orthorhombic TiNiGeV [Pmn21] by PBEsol -> a 4.190 angstrom, unit cell dimension b 5.016 angstrom, lattice constant c 5.101 angstrom, density 7.130 g/cm3, mean nearest-neighbor separation 2.502 angstrom, shortest interatomic contact 2.461 angstrom
InBr [Cmcm], S substituting for Br, 1 in 12 by PBE -> a 4.691 angstrom, unit cell dimension b 12.55 angstrom, lattice constant c 4.396 angstrom, avg. dopant–NN distance (5 neighbors) 2.877 angstrom, relative change in volume per atom -5.569 %
bcc Fe [Im-3m] by r2SCAN -> a 2.861 angstrom [observed: a = 2.866 Å (bcc, ferrite phase in carbon steel)]
Pt2SSe3 [Pm], Cr substituting for Pt (next to 2 S and 4 Se), 1 in 8 by rev-vdW-DF2 -> a 5.013 angstrom, unit cell dimension b 3.713 angstrom, lattice constant c 6.426 angstrom, avg. dopant–NN distance (6 neighbors) 2.475 angstrom, relative change in volume per atom -0.230 %
orthorhombic TiTaSiGe [Pmm2], Al atom occupying a Ge lattice site, 25% Al by PBE -> a 2.950 angstrom, unit cell dimension b 4.259 angstrom, lattice constant c 5.121 angstrom, avg. dopant–NN distance (12 neighbors) 2.829 angstrom, relative change in volume per atom -0.044 %
rhombohedral ordered GaSe0.5S0.5 [R3m], As atom occupying a S lattice site (site 1 of 2), 1 in 8 by r²SCAN+D3(BJ) -> a 3.699 angstrom, lattice constant c 46.33 angstrom, avg. dopant–NN distance (3 neighbors) 2.391 angstrom, relative change in volume per atom -0.324 %
monoclinic CrHfCN [Cm], O atom occupying a C lattice site, 1 in 8 by PBE -> a 5.438 angstrom, unit cell dimension b 3.173 angstrom, lattice constant c 5.273 angstrom, avg. dopant–NN distance (6 neighbors) 2.300 angstrom, relative change in volume per atom 0.048 %
trigonal Sn2GePb [P3m1] by r2SCAN -> a 4.549 angstrom, lattice constant c 7.500 angstrom, density 6.390 g/cm3, mean nearest-neighbor separation 2.733 angstrom, mean separation ⟨d⟩ between lead and its 4 closest neighbors 2.812 angstrom
B20 nickel monosilicide [P213], Pt atom occupying a Ni lattice site, 1 in 16 by PBEsol -> a 4.498 angstrom, avg. dopant–NN distance (7 neighbors) 2.498 angstrom, relative change in volume per atom 1.941 %
tetragonal ordered W0.5Mo0.5O3 [P4/n], vanadium atom occupying a Mo lattice site, 1 in 4 by PBEsol -> a 5.260 angstrom, lattice constant c 7.921 angstrom, avg. dopant–NN distance (5 neighbors) 1.825 angstrom, relative change in volume per atom 1.643 %
WMoTe4, sheet by PBEsol -> a 3.411 angstrom, unit cell dimension b 6.258 angstrom, mean nearest-neighbor separation 2.720 angstrom, geometric thickness (center to center of the outermost atoms) 4.133 angstrom, mean separation ⟨d⟩ between tellurium and its 3 closest neighbors 2.743 angstrom
monoclinic zinc aluminum hafnium nitride ZnAl4HfN6 [Cm] by PBEsol -> a 5.578 angstrom, unit cell dimension b 9.669 angstrom, lattice constant c 5.035 angstrom, cell angle beta (conventional cell) 90.06 °
Si6BiGe5 [P1], middle pair by PBEsol -> a 5.283 angstrom, unit cell dimension b 7.767 angstrom, lattice constant c 14.83 angstrom, minimum Bi–Bi separation 5.295 angstrom
yttrium hypocarbide electride [R-3m] by PBE -> a 3.599 angstrom, lattice constant c 18.38 angstrom, density 4.586 g/cm3, mean nearest-neighbor separation 2.475 angstrom, shortest interatomic contact 2.475 angstrom [observed: a = 3.625, c = 17.964 Å (diffraction)]
InAlAs2 [P-3m1], Be substituting for Al, 1 in 9 by r2SCAN -> a 3.857 angstrom, lattice constant c 6.365 angstrom, avg. dopant–NN distance (6 neighbors) 2.587 angstrom, relative change in volume per atom -0.920 %
Ca2NBr [R-3m] by PBEsol -> a 3.664 angstrom, lattice constant c 20.43 angstrom, density 3.651 g/cm3, mean nearest-neighbor separation 2.590 angstrom, shortest interatomic contact 2.436 angstrom [observed: a = 3.717, c = 21.558 Å]
tetragonal scandium gallium aluminum nitride ScGa2AlN4 [P-42m] by PBEsol -> a 4.579 angstrom, lattice constant c 4.515 angstrom
orthorhombic niobium tungsten selenide NbW3Se8 [Pmm2] by r²SCAN+rVV10 -> a 3.346 angstrom, unit cell dimension b 13.03 angstrom, lattice constant c 5.795 angstrom
bcc indium metal by PBE -> a 3.812 angstrom, density 6.884 g/cm3, mean nearest-neighbor separation 3.301 angstrom, shortest interatomic contact 3.301 angstrom [observed: In (distorted ccp, I4/mmm): density 7.31 g/cm³]
trigonal In6Te3Se2S [P3m1], Cd atom occupying an In lattice site (site 5 of 6), 5.56% Cd by r²SCAN+D3(BJ) -> a 4.160 angstrom, lattice constant c 25.52 angstrom, avg. dopant–NN distance (4 neighbors) 2.785 angstrom, relative change in volume per atom -0.724 %
rhombohedral ordered Mg0.5Zn0.5Se [R3m], Li atom occupying a Mg lattice site, 1 in 7 by PBE -> a 4.117 angstrom, lattice constant c 20.45 angstrom, avg. dopant–NN distance (4 neighbors) 2.508 angstrom, relative change in volume per atom -0.958 %
BaCd2CTe [P3m1] by PBE -> a 4.372 angstrom, lattice constant c 7.993 angstrom, density 6.296 g/cm3, mean nearest-neighbor separation 2.629 angstrom, shortest interatomic contact 2.302 angstrom
ScBiSb2Te6, freestanding sheet by PBEsol -> a 4.214 angstrom, unit cell dimension b 7.372 angstrom, geometric thickness (center to center of the outermost atoms) 7.310 angstrom
InSe, sheet by PBEsol -> a 3.996 angstrom, mean nearest-neighbor separation 2.640 angstrom, geometric thickness (center to center of the outermost atoms) 5.340 angstrom, mean separation ⟨d⟩ between indium and its 4 closest neighbors 2.673 angstrom